Simulation summary

- V4CoAuC2 [P-6m2, #187]: r2SCAN mean atomic volume 11.7 Å3/atom
- Sr2PtCuP2 [P-6m2]: r2SCAN mean atomic volume 21.4 Å3/atom
- RbCr(PO4)2 [P-3, #147]: r²SCAN+U mean atomic volume 14.2 Å3/atom
- C5H5CdCl3N4 [P21/c, #14]: r²SCAN+rVV10 mean atomic volume 13.2 Å3/atom [experiment: volume 13.74 Å³/atom (298 K, diffraction)]
- LaAg8Sn3 [P3m1]: r2SCAN mean atomic volume 21.0 Å3/atom
- PbPd2O4 [I41/a, #88]: r2SCAN mean atomic volume 12.2 Å3/atom
- MnCoGa2 [I4/mmm]: r2SCAN mean atomic volume 13.1 Å3/atom [experiment: MnCoGa2 (Fm-3m): volume 12.47 Å³/atom (diffraction)]
- SrCd2Br6·8H2O [P21212, #18]: r²SCAN+rVV10 mean atomic volume 13.1 Å3/atom [experiment: volume 13.69 Å³/atom (293 K, diffraction)]
- C20H14Br2O2 [P-1]: r²SCAN+rVV10 mean atomic volume 10.6 Å3/atom
- TlPu3O9 [P-1, #2]: r²SCAN+U mean atomic volume 17.1 Å3/atom
- Rb2PbSb2 [C2/m]: r²SCAN+rVV10 mean atomic volume 38.5 Å3/atom
- TaNb12Pd3 [Pmmm, #47]: r2SCAN mean atomic volume 17.6 Å3/atom
- CuMn2(PO4)3 [P-1, #2]: r²SCAN+U mean atomic volume 11.5 Å3/atom
- YAl6 [P4/nbm, #125]: r2SCAN mean atomic volume 19.3 Å3/atom
- CuHfZrS4 [Imma, #74]: r2SCAN mean atomic volume 19.9 Å3/atom
- RbC4N5 [P21/c, #14]: r2SCAN mean atomic volume 17.3 Å3/atom [experiment: volume 16.81 Å³/atom (100 K, diffraction)]
- ScNb3C4 [Cmmm, #65]: r2SCAN mean atomic volume 11.4 Å3/atom
- Ca3In2Al [Cmmm, #65]: r2SCAN mean atomic volume 27.4 Å3/atom
- Pt7Zn12 [Pbam]: r2SCAN mean atomic volume 14.6 Å3/atom [experiment: volume 14.51 Å³/atom (diffraction)]
- CaGaB3O7 [Cmme]: r2SCAN mean atomic volume 8.8 Å3/atom
- PdIn8Sn2 [C2/m, #12]: r2SCAN mean atomic volume 25.9 Å3/atom
- RaMn(CO3)F2 [P63/m, #176]: r²SCAN+U mean atomic volume 13.6 Å3/atom
- Cs2Pb2I5Br [Amm2, #38]: r²SCAN+rVV10 mean atomic volume 46.0 Å3/atom
- RbK2Br3 [P-3m1, #164]: r²SCAN+rVV10 mean atomic volume 36.6 Å3/atom
- TiWNi14 [P4/mmm, #123]: r2SCAN mean atomic volume 11.0 Å3/atom
- Sc3MgPt2 [Pmc21]: r2SCAN mean atomic volume 20.0 Å3/atom
- La2PdAg [P21/m, #11]: r2SCAN mean atomic volume 27.2 Å3/atom
- K4P3 [Cmcm, #63]: r²SCAN+rVV10 mean atomic volume 29.3 Å3/atom [experiment: volume 29.86 Å³/atom (diffraction)]
- Y2NiPtSi4 [Amm2, #38]: r2SCAN mean atomic volume 17.1 Å3/atom
- BaMgAl2Sn [Imm2, #44]: r2SCAN mean atomic volume 26.5 Å3/atom
- TiNbNi14 [P4/mmm]: r2SCAN mean atomic volume 11.1 Å3/atom
- MgPd8Zn2 [C2/m]: r2SCAN mean atomic volume 14.7 Å3/atom